rutile VO2 (space group P42/mnm); SevenNet-0 (machine-learned potential); volume 10.3 Å³/atom; vs experiment: volume 9.77 Å³/atom (diffraction)
TaCoGe2 (space group P4/nmm); HSEsol; volume 14.1 Å³/atom
Hf4NbS8Te2 (space group P3m1), ε_[11-20] = +1%, uniaxial; r2SCAN+rVV10; volume 23.5 Å³/atom
MgCo2Ge (space group P4/mmm); MACE-MPA-0 (machine-learned potential); volume 12.4 Å³/atom
face-centered cubic Kr; r2SCAN+D3(BJ); volume 46.3 Å³/atom
AgIn3Sb3 (space group I4mm), at 1.5 GPa; DFT (PBEsol); volume 23.9 Å³/atom
Hf4TiMo (space group Amm2); r2SCAN meta-GGA; volume 20.3 Å³/atom
Cu2In2SSe3 (space group P1); DFT (PBEsol); volume 23.1 Å³/atom
MgSn2As2 (space group R-3m); PET-MAD-S 1.6 (machine-learned potential); volume 24.2 Å³/atom
InAl5AsSb5 (space group P3m1); DFT (PBEsol); volume 28.9 Å³/atom
MnFeSi (space group Cm); SevenNet-l3i5 (machine-learned potential); volume 10.9 Å³/atom
Al3BP4 (space group Amm2); r2SCAN meta-GGA; volume 18.2 Å³/atom